Simulation summary

| formula | symmetry | system | functional | remark | result | lab value |
|---|---|---|---|---|---|---|
| hexagonal close-packed Lu | - | - | PBEsol | - | elastic modulus C33 101.0 GPa; elastic modulus C44 34.89 GPa; Drude ħω_p (rms average over x, y and z) 4.406 eV; intraband plasma energy for polarisation parallel to the basal plane 3.727 eV; Drude plasma frequency for light polarized along c 5.520 eV; ρ0λ averaged over transport directions 9.366 10⁻¹⁶ Ω m² | C33 = 80.9 GPa (295 K, measured values compiled by Hearmon), C44 = 26.79 GPa (hcp, single crystal, 300 K, adiabatic) |
| AlBAs2 | P-4m2, No. 115 | uniaxial [100] strain of +1% | MACE-MPA-0 (machine-learned potential) | - | E(ε) − E(0) 0.596 meV/atom; σ (uniaxial, tension positive) 1.042 GPa | - |
| TaNbC | P3m1, No. 156 | (1,1) superlattice | PBEsol | - | basal-plane ρe-ph at 300 K 22.55 μΩ cm; phonon-limited resistivity along the c axis at 300 K 18.68 μΩ cm; electron-phonon coupling constant λ 0.175; electron mean free path λ (300 K) 14.82 nm | - |
| ZrTaN2 | P-6m2 | - | PBEsol | - | minimum optical phonon frequency ω_min at the Γ point (imaginary modes negative) 144.1 cm^-1; basal-plane ρe-ph at 300 K 29.54 μΩ cm; phonon-limited resistivity along the c axis at 300 K 13.22 μΩ cm; electron-phonon coupling constant λ 0.407; electron mean free path λ (300 K) 6.845 nm | - |
| δ-WC | - | +1% isotropic strain within the (0001) plane | PBE | - | basal-plane resistivity scaling figure of merit (ρ0λ) 23.75 10⁻¹⁶ Ω m²; bulk resistivity × MFP, c direction 31.95 10⁻¹⁶ Ω m²; E(ε) − E(0) 5.512 meV/atom; average in-plane normal stress (+ tensile, − compressive) 8.357 GPa | - |
| cubic BAs | F-43m | - | PBE+D2 | - | conduction-band effective mass 0.30 m_0 | - |
| Ni3In2S2 | R-3m | - | RPBE | doubtful: it includes the strain energy of another functional's geometry | enthalpy of formation -0.3 eV atom⁻¹ | - |
| Nb3V | Fm-3m | - | PET-OMAD-S (machine-learned potential) | - | enthalpy of formation 0.0 eV atom⁻¹ | - |
| TiAgPt2 | P-6m2, No. 187 | in the unit cell of TiAgAl2 | vdW-DF2 | - | electronic DOS in a window of about ±0.2 eV centered on the Fermi energy 0.793 states/eV per atom; mean Fermi velocity ⟨vF⟩ 4.397 10⁵ m/s; spin polarization near the Fermi level -11.19 %; maximum local spin moment 0.381 μB | - |
| rock-salt ScSb | Fm-3m, No. 225 | - | PET-OMAD-S (machine-learned potential) | - | atomic volume 24 A^3/atom | volume = 25.05 Å³/atom (diffraction) |
| Pb2CdTe3 | P-3m1, No. 164 | - | PET-OMat-S (machine-learned potential) | - | elastic modulus C44 15.06 GPa; isotropic Poisson ratio (VRH) 0.359; isotropic aggregate VP 2.704 km/s; transverse sound velocity vt of the polycrystalline aggregate 1.268 km/s; θD from elastic constants 132.2 K | - |
| CsCl-type TaMo | - | - | r2SCAN | - | electronic DOS in a window of about ±0.4 eV centered on the Fermi energy 0.690 states/eV per atom; ΔH_mix from the Im-3m end members Mo and Ta -196.6 meV/atom | - |
| Hg2TeS | P-4m2, No. 115 | - | PBEsol | - | transverse sound velocity vt of the polycrystalline aggregate 1.227 km/s; θD from elastic constants 133.1 K | - |
| InGaAlN3 | P3m1 | - | LAK | doubtful | hole effective mass mh* harmonically averaged over directions 0.511 m_0 | - |
| Zr2N2S | P-3m1, No. 164 | +1.5% isotropic strain within the (0001) plane | CHGNet 0.3.0 (machine-learned potential) | - | atomic volume 15 A^3/atom | unstrained Zr2N2S (P-3m1): volume = 14.43 Å³/atom (diffraction) |
| rock-salt SrO | Fm-3m, No. 225 | - | HSE06@PBE | - | calculated bandgap energy 5.0 eV | band gap = 6.0 eV (NaCl type, approximate) |
| AlB2-type ZrB2 | - | - | PBEsol | - | lattice constant a 3.154 Å; c 3.508 Å; crystallographic density Dx 6.198 g/cm3; mean nearest-neighbour (NN) spacing 2.057 Å; average distance between Zr and its 12 nearest neighbours 2.529 Å | a = 3.17, c = 3.53 Å, density = 6.1 g/cm³ (hexagonal, hP3) |
| Cu3Au-type ScPt3 | - | - | PBEsol | without LO-TO splitting | highest-frequency Γ mode without LO–TO splitting 234 cm^-1 | - |
| Li | Im-3m | - | PBEsol | - | lattice constant a 3.435 Å; crystallographic density Dx 0.569 g/cm3; mean nearest-neighbour (NN) spacing 2.975 Å | a = 3.491 Å, density = 0.534 g/cm³ (specific gravity) |
| LiAlGeO4 | I-4, No. 82 | - | LDA | - | atomic volume 12 A^3/atom | LiAlGeO4 (R-3): volume = 11.98 Å³/atom (diffraction) |
| TiNbSi | P3m1, No. 156 | - | PBEsol | - | minimum optical phonon frequency ω_min at the Γ point (imaginary modes negative) 190.3 cm^-1 | - |
| HfZrTiN3 | I4mm, No. 107 | - | PBE | - | calculated bandgap energy 0.0 eV | - |
| rorisite (CaFCl) | - | - | GW (G₀W₀@PBE) | - | calculated bandgap energy 9.0 eV | - |
| Ru2RhPt | I4/mmm | - | PBEsol | - | ρ0λ averaged over transport directions 3.848 10⁻¹⁶ Ω m²; basal-plane resistivity scaling figure of merit (ρ0λ) 3.918 10⁻¹⁶ Ω m²; bulk resistivity × MFP, c direction 3.716 10⁻¹⁶ Ω m²; isotropic Poisson ratio (VRH) 0.249; isotropic aggregate VP 6.191 km/s; transverse sound velocity vt of the polycrystalline aggregate 3.578 km/s | - |
| HgF2 | Fm-3m | at 1.5 GPa | PBE0@PBE | - | calculated direct band gap 3.753 eV | - |
| trigonal YOF | - | at 10 gigapascals | PBEsol | - | minimum optical phonon frequency ω_min at the Γ point (imaginary modes negative) 144.0 cm^-1 | - |
| TiMoN | P3m1, No. 156 | - | PET-OMat-S (machine-learned potential) | - | elastic modulus C44 70.49 GPa; isotropic Poisson ratio (VRH) 0.300; isotropic aggregate VP 7.128 km/s; transverse sound velocity vt of the polycrystalline aggregate 3.808 km/s; θD from elastic constants 548.6 K | - |
| 2H-CuGaO2 | - | - | PBEsol | - | K0 168 GPa | CuGaO2 (delafossite, R-3m): bulk modulus = 202 GPa (powder) |
| half-Heusler TiCoSb | F-43m | - | WC | doubtful | hole effective mass mh* harmonically averaged over directions 0.759 m_0 | hole mass = 1.9 m_e (half-Heusler C1b, single crystal, heavy holes, ARPES) |
| AlB2-type TiB2 | P6/mmm, No. 191 | - | PBEsol | - | K0 265 GPa | bulk modulus = 260 GPa (powder, high-pressure X-ray diffraction) |
| zinc-blende ZnS | F-43m, No. 216 | [110] axis strained by +2%, remaining dimensions unchanged | PBEsol | doubtful | σ (uniaxial, tension positive) 2.406 GPa | - |
| TaVN2 | P-6m2, No. 187 | - | rVV10 | - | calculated bandgap energy 0.0 eV | - |